Computed values

At the PBE+D3(BJ) level, Sn2TeS2Se [Cm] shows a mean interlayer spacing ⟨d⟩ of 6.018 Å.
According to DFT-PBE, CoPdNi [I4mm] has an atomic volume of 12.5 A^3/atom.
At the DFT-r2SCAN level, a neutral K self-interstitial (Kᵢ) in K₃BaSe₂Cl [P4/mmm, tetragonal] (supercell of 28 atoms) (remark: doubtful: the moment doesn't fit the electron count, so bands are partly filled on this k-mesh) shows a total spin moment ms of the cell of 0.750 μB and a maximum site-projected spin moment of 0.004 μB.
At the DFT-PBEsol level, B1 zinc(II) oxide shows a bulk modulus B0 of 174 GPa. In the lab, ZnO (Fm-3m) shows a bulk modulus of 202.5 GPa (powder, 300 K, high-pressure X-ray diffraction).
According to DFT-r2SCAN, Hg substituting for In (site 3 of 3) in In3AlO6 [R3] (1 in 12) has a total spin moment ms of the cell of 0.999 μB and a maximum site-projected spin moment of 0.113 μB.
According to RPBE+D3, Lu₂Al₂GeSi(1 0 0) [Imm2, orthorhombic] (film 5.9 angstroms in thickness) (remark: doubtful: it includes the strain energy of another functional's geometry) has a surface formation energy of 1.34 J/m2.
At the MACE-MPA-0 (machine-learned potential) level, Al₂InB₃N₆ [Cm, monoclinic] shows an atomic volume of 10.1 A^3/atom.
At the DFT-PBEsol level, FeCo₂Pt(1 1 0) [Pmmm, orthorhombic] (film 4.2 angstroms in thickness) shows a mean nearest-neighbor separation of 2.431 Å, an extent of the slab's atomic coordinates along the surface normal of 2.172 Å and a separation of the closest pair of atoms of 2.391 Å.
According to DFT-r2SCAN, a neutral O monovacancy (V_O) in KBa₄Sb₃O [I4/mcm, tetragonal] (supercell of 36 atoms) has a mean radial displacement of the defect's first coordination shell (positive outward) of 0.311 Å and a maximum atomic displacement in the host lattice of 0.335 Å.
According to SevenNet-0 (machine-learned potential), NbSbO₅ [Cmc2₁, orthorhombic] (remark: doubtful: the cell and its end members may not have kept one structure) has an E_mix (ref. Sb₂O₅ and Nb₂O₅, both Cmcm) of 26.23 meV/atom.
According to SevenNet-l3i5+D3(BJ) (machine-learned potential), a neutral N monovacancy (V_N) in wurtzite aluminium nitride [P6₃mc, hexagonal] (aluminum-rich, 36 atoms/cell) has an E_f of 3.41 eV.
According to SevenNet-l3i5 (machine-learned potential), LiNbS3 [R-3] (remark: without LO-TO splitting) has a top zone-centre optical mode of 372 1/cm.
According to HSE03, the (10-10) surface of Na2ClBr [R-3m] (10.8 Å film) has an electron affinity (EA) of 2.31 eV.
According to PBE+D3(BJ), a sheet of Sn3S5Se [Cm] (1 layer) has a mean nearest-neighbor separation of 2.596 Å, a thickness between the outermost atoms of 3.149 Å, a lattice constant a of 3.693 Å and a cell length b of 19.15 Å.
According to DFT-PBEsol, a neutral Se monovacancy (V_Se) in a sheet of GeSc₂SeTe₃ (relative to the pure elements, supercell of 28 atoms) has an E_f of 1.33 eV.
According to DFT-r2SCAN, tin(IV) nitride (Sn₃N₄) [I4₁/amd, tetragonal] has a theoretical largest energy gap near the Fermi level of 0.933 eV and a theoretical occupied-unoccupied gap of 0.933 eV. When Sn3N4 (Fd-3m) is measured, the band gap is 1.6 eV (powder, soft X-ray absorption and emission spectroscopy).
At the DFT-PBEsol level, a Hg-for-Al substitution (Hg_Al) (next to 8 Al, 2 Nb and 2 Ta) in ordered Ta₀.₅Nb₀.₅Al₃ [C2/m, monoclinic] (1/36 substitution) shows an energy of substitution of 1.20 eV.
At the DFT (LDA) level, the neutral Li interstitial (Liᵢ) in alpha-cristobalite-like carbon dioxide (supercell of 24 atoms) shows a total spin moment ms of the cell of 1 μB and a maximum site-projected spin moment of 0.163 μB.
According to BLYP, ordered PdSi₀.₅Ge₀.₅ [Pmc2₁, orthorhombic] has an electronic density of states near the Fermi level (within about 0.2 eV) of 0.242 states/eV per atom.
At the DFT-r2SCAN level, In₂Ga₃AlSb₆ [P3m1, trigonal] shows a theoretical occupied-unoccupied gap of 0.000 eV.
According to DFT-PBEsol, ScInGa₂O₆(101̄0) [P3̄m1, trigonal] (film 8.6 angstroms in thickness) has an ionization energy of 6.38 eV.
At the HSE06@PBE level, ordered Ge₀.₅Si₀.₅O₂(0 1 0) [Cmmm, orthorhombic] (film 12.3 angstroms in thickness) shows a theoretical minimum vertical band gap of 4.273 eV.
According to HSE06@PBE, a thin (110)-oriented layer of indium(III) antimonide (InSb) (approx. thickness 9 Å, Bi instead of the outermost Sb) has a theoretical minimum vertical band gap of 0.990 eV.
According to DFT-PBEsol, a B-for-C substitution (B_C) (site 2 of 4) in ordered Ta₁.₅Nb₀.₅C [P2/m, monoclinic] (6.25% B-doped) has an electronic density of states near the Fermi level (within about 0.4 eV) of 0.379 states/eV per atom.
According to PBE+D3, Na₄AgCl₅(1 0 0) [Immm, orthorhombic] (film 8.0 angstroms in thickness) has an ionization energy of 5.64 eV.
According to HSE06@PBE, β-gallia(1 0 0) (film 17.9 angstroms in thickness) has an ionization energy of 8.39 eV.
At the DFT-PBE level, CoFe(112̄0) [P6̄m2, hexagonal] (film 3.7 angstroms in thickness) (remark: not the ground state) shows a mean nearest-neighbor separation of 2.364 Å, an extent of the slab's atomic coordinates along the surface normal of 2.405 Å and a separation of the closest pair of atoms of 2.283 Å.
At the Tersoff (force field) level, ordered Si₀.₈₇₅Ge₀.₁₂₅ [P4̄3m, cubic] shows a highest zone-center phonon frequency of the computed cell of 527.4 1/cm and an enthalpy of mixing ΔH_mix with respect to pure Fd3̄m silicon and Fd3̄m germanium of 3.062 meV/atom.
According to revPBE+D3(BJ), B₂NAs [P1, triclinic] has a theoretical electronic band gap of 0.00 eV.
According to MACE-MPA-0 (machine-learned potential), ordered Ta₀.₅Nb₀.₅As₂ [Cm, monoclinic] has a shear modulus (VRH average) of 79.66 GPa, an E_VRH of 201.7 GPa, a Poisson's ratio from the Hill-averaged bulk and shear moduli of 0.266, a longitudinal sound speed in the polycrystalline material of 5.344 km s⁻¹, a transverse sound velocity vt of the polycrystalline aggregate of 3.018 km s⁻¹ and a ΘD (elastic) of 380.3 K.
At the DFT-HSE06 level, a freestanding sheet of vanadium(IV) fluoride (VF₄) shows an electron affinity (EA) of 6.38 eV.
According to DFT-PBEsol, a freestanding sheet of Hf₂ZrSe₄S₂ has an electron affinity (EA) of 5.15 eV.